First-principles data

Task: estimate the HSE06+D3 result for GaGeS3 [P-31m, No. 162].
Answer: calculated bandgap 2.15 eV

Task: estimate the HSE06 result for a sheet of PtS2 [Pbca] (2 layers).
Answer: calculated bandgap 2.57 eV
Experimentally, PtS2 (1T layered, P-3m1) has a band gap of 1.03 eV (few layers, film, 3.8 nm, 77 K, STS).

Task: estimate the LDA result for a (010)-oriented surface of Sc2SbBi [Pbcm, No. 57] (3.6-Å-thick slab).
Answer: calculated bandgap 0.21 eV

Q: What does PBEsol give for MgCaSe2 [Amm2, No. 38]?
A: The calculated bandgap is 1.97 eV.

Task: estimate the LDA result for a free-standing 2D crystal of SnP2O6F2 [P-3, No. 147] (1-layer).
Answer: calculated bandgap 4.74 eV

Q: What does rVV10 give for TiZr2S4Se2 [Cm, No. 8]?
A: The calculated bandgap is 0.32 eV.

Q: What does HSE06 give for the (100) surface of Ti3Ga [Pmmn] (9.2 Å film)?
A: The calculated bandgap is 0.00 eV.

Q: What does MS2 give for Hf4Si3Ge [Pm-3m]?
A: The calculated bandgap is 0.00 eV.